formula & space group & system & theory & remark & result & experiment \\
\hline
FeCo2Ni & P4/mmm & +2% uniaxial strain along [100], other dimensions held & RPBE & - & magnetic moment 1.6 μ_B/atom & - \\
trigonal lanthanum oxyselenide & No. 164 & (0001)-plane biaxial strain: -3%, cell clamped out of plane & PBE & - & E_strain 27.85 meV per atom; mean biaxial stress (tension positive) -7.537 GPa & - \\
tetragonal manganese selenide & No. 119 & biaxial ε∥ = +1%, (110) plane & PBE & - & highest spin magnetic moment among all atomic sites 4.023 μ_B; E_strain 0.533 meV per atom; mean biaxial stress (tension positive) 0.391 GPa & - \\
orthorhombic AuPd & No. 44 & - & SevenNet-l3i5 (machine-learned potential) & - & atomic volume 17 Å³ per atom & - \\
ScInB2O6 & R-3 & +2.4% uniaxial strain along [1-100], other dimensions held & PBEsol & - & avg. NN distance rNN 1.542 Å; minimum first-shell coordination distance d_min of In 2.189 Å; first-shell In bond distance (max.) 2.220 Å & - \\
rhombohedral AlGaP2 & No. 160 & - & PBEsol & - & atomic volume 20 Å³ per atom & - \\
CdS & P63mc & on the lattice of CdSe & LDA & - & elastic constant C33 72.07 GPa; elastic constant C44 18.07 GPa; Hill-averaged Poisson ratio 0.260; polycrystalline longitudinal elastic wave velocity vl 3.816 km/s; transverse elastic wave velocity in the polycrystal 2.173 km/s; θD from elastic constants 238.1 K & unstrained CdS (P63mc): C33 93.8 GPa, Poisson's ratio 0.364 (isotropic average of measured elastic constants); unstrained CdS (hexagonal, P63mc): C44 15.04 GPa (single crystal, constant electric field); unstrained CdS (hexagonal, point group 6mm, P63mc): transverse speed of sound 1800 m/s (single crystal, shear mode); unstrained CdS (wurtzite, P63mc): longitudinal speed of sound 4.24 km/s, Debye temperature 219 K (0 K) \\
tetragonal SnZrSe4 & No. 115 & - & PET-MAD-S 1.6 (machine-learned potential) & - & formation energy -0.7 eV/atom & - \\
CaTiO3 & R-3 & - & mBJ & doubtful & mh* (harmonic average over directions) 2.872 m₀ & - \\
monoclinic Ge2Sn2S3Se & No. 6 & - & optB88-vdW & - & atomic volume 26 Å³ per atom & - \\
tetragonal lithium zinc niobate & No. 91 & (100)-plane biaxial strain: +1%, cell clamped out of plane & PBEsol & - & E_strain 1.484 meV per atom; mean biaxial stress (tension positive) 2.675 GPa & - \\
cubic lutetium dihydride & - & biaxial ε∥ = -2%, (001) plane & PBEsol & - & atomic volume 10 Å³ per atom & unstrained LuH2 (Fm-3m): volume 10.62 Å³/atom (diffraction) \\
hexagonal PtLi2 & No. 191 & - & PET-OMat-S (machine-learned potential) & - & atomic volume 14 Å³ per atom & volume 13.52 Å³/atom (diffraction) \\
KNa2Cl3 & Immm & - & PBE & - & atomic volume 26 Å³ per atom & - \\
MoWSe4 & - & two-dimensional (2D) nanosheet, +3% in-plane biaxial strain & RPBE & - & IP 5.2 eV & - \\
tetragonal NiRuGeSi & No. 99 & - & SevenNet-0 (machine-learned potential) & - & atomic volume 13 Å³ per atom & - \\
Mo2Rh3 & P-3m1 & at 20 GPa & PBEsol & - & DOS near EF (about ±0.2 eV) 1.215 states/eV per atom & - \\
orthorhombic SnSiO4 & No. 65 & biaxial ε∥ = -0.75%, (010) plane & PBE0@PBE & - & computed bandgap 5.0 eV & - \\
monoclinic Co3PtSiGe3 & No. 6 & - & SevenNet-l3i5 (machine-learned potential) & - & lowest optical phonon frequency at Γ (imaginary shown as negative) 85.71 cm-1 & - \\
Pt2Mo-type Ni2V & - & -1% uniaxial deformation along [100] & r2SCAN & - & atomic volume 11 Å³ per atom & unstrained Ni2V (Immm): volume 11.57 Å³/atom (diffraction) \\
NiTiF6 & Fm-3m & on the lattice of NiZrF6 & PBE & - & lowest optical phonon frequency at Γ (imaginary shown as negative) 88.06 cm-1 & - \\
orthorhombic CrHfN2 & No. 44 & with the lattice vectors of HfMoN2 & PBE & - & DOS near EF (about ±0.2 eV) 0.403 states/eV per atom; spin polarisation of the electronic states near the Fermi level -48.91 %; highest spin magnetic moment among all atomic sites 2.031 μ_B & - \\
trigonal HgCd2SeTe2 & No. 156 & biaxial ε∥ = +0.75%, (0001) plane & LDA & - & computed bandgap 0.0 eV & - \\
tetragonal manganese nickel nitride & No. 115 & - & PBE & - & computed bandgap 0.0 eV & - \\
orthorhombic NiPt2Pd & No. 47 & - & optB88-vdW & - & magnetic moment 0.4 μ_B/atom & - \\
WMoS2Se2 & Pm & +2% biaxial strain in the (001) plane & HSE06@PBE & - & computed bandgap 0.9 eV & WMoS2Se2 (alloy, P63/mmc): optical gap 1.74 eV (nanostructure, UV-Vis absorbance) \\
monoclinic SnSi2O6 & No. 5 & (001)-plane biaxial strain: +1.5%, cell clamped out of plane & rigid-ion Morse (force field) & - & E_strain 1.195 meV per atom; mean biaxial stress (tension positive) 0.900 GPa & - \\
monoclinic Hf2Li6O7 & No. 15 & biaxial ε∥ = +3%, (001) plane & PBE & - & average electron effective mass 0.83 m₀ & - \\
monoclinic In2CuAgNi4 & No. 6 & - & PBEsol & - & formation energy 0.0 eV/atom & - \\
As4P3I3 & - & two-dimensional (2D) nanosheet, +4% in-plane biaxial strain & PBE & - & avg. NN distance rNN 2.549 Å; vertical distance between the top and bottom atoms 5.926 Å; minimum first-shell coordination distance d_min of P 2.290 Å; first-shell P bond distance (max.) 2.663 Å & - \\
SnZrS4 & - & two-dimensional (2D) nanosheet, +0.8% in-plane uniaxial strain perpendicular to the shortest lattice vector & PBEsol & - & IP 6.5 eV & - \\
delafossite CuInO2 & R-3m & - & PET-MAD-S 1.6 (machine-learned potential) & - & atomic volume 14 Å³ per atom & volume 13.60 Å³/atom (diffraction) \\